DFT results

HSE06 hybrid DFT gives CrSn2 (space group Fddd) a mean atomic volume of 18.7 A^3/atom. In the lab, CrSn2 (Fddd) shows a volume of 19.68 Å³/atom (diffraction).
r2SCAN meta-GGA predicts that OsGa2 (space group Fddd) has a Debye characteristic temperature from elastic data of 396.2 K.
DFT (PBEsol) predicts that LaZnGa (space group #46) has an electronic DOS in a window of about ±0.2 eV centered on the Fermi energy of 0.477 states/eV per atom, a G_Hill of 42.42 GPa, an isotropic Young's modulus in the Voigt–Reuss–Hill (VRH) scheme of 103.9 GPa, an energy relative to the Imm2 phase of 6.80 meV atom⁻¹, a νH of 0.225 and a longitudinal wave velocity of the polycrystalline aggregate of 4.128 km s⁻¹.
r2SCAN meta-GGA predicts that PbHgTe2 (space group #12) (R-3m-ordered) has a mean atomic volume of 31.6 A^3/atom.
HSE06 hybrid DFT predicts that UCo5Si3 (space group #123) (under biaxial strain of +0.75% in the (001) plane) has a calculated energy gap of 0.00 eV.
HSE06 hybrid DFT gives ordered In0.75Ga0.25P (space group #121) a calculated Eg (direct) of 1.636 eV. When In0.75Ga0.25P (P63mc) is measured, the band gap is 1.6 eV (nanostructure, 10 K, photoluminescence assigned to band-to-band emission).
DFT (PBEsol) gives YSH (space group #187) an enthalpy of formation of -1.66 eV/atom.
r2SCAN meta-GGA predicts that MgZnZr2P4O16 (space group #12) has a density of 3.790 g cm⁻³, a mean nearest-neighbor separation of 1.603 angstrom, a length of lattice vector a of 15.19 angstrom, a unit-cell edge length b of 5.336 angstrom, a length of lattice vector c of 8.031 angstrom and an angle β between the conventional lattice vectors a and c of 118.6 deg.